With SOGGA11, we obtain for BaRhCu2 (R3m, #160) a mean atomic volume of 23.6 Å^3/atom.
Calculations on ordered Si0.125Ge0.875 (P3m1, #156) with r2SCAN yield a mean atomic volume of 22.4 Å^3/atom.
With PBEsol+SOC, we obtain for MgIn3 (Pm-3m, #221) (remark: doubtful) a Fermi velocity averaged over the Fermi surface of 12.61 10⁵ m/s.
With SevenNet-l3i5 (machine-learned potential), we obtain for RuPd2NiGe2 (P-4m2, #115) a ΔH_f of -0.35 eV per atom.
Calculations on ordered In2.5Ga0.5AsBi2 (C2, #5) with HSE06 yield a mean atomic volume of 33.7 Å^3/atom.
Calculations on Rh2CuSn (P4/mmm, #123) with PET-OMat-S (machine-learned potential) yield a mean atomic volume of 15.1 Å^3/atom. When Rh2CuSn (Fm-3m) is measured, the volume is 14.51 Å³/atom (diffraction).
Calculations on La6MoS12 (R-3) with HSE06 yield a mass density of 4.349 g/cc, an average nearest-neighbor distance of 2.643 Å, an a of 12.13 Å, a unit-cell parameter c of 11.81 Å and an average distance from the S site to its first coordination shell of 2.752 Å.
Calculations on Pd3Au (I4/mmm, #139) (pressurized to 4 GPa) with SevenNet-0 (machine-learned potential) yield a mean atomic volume of 15.7 Å^3/atom.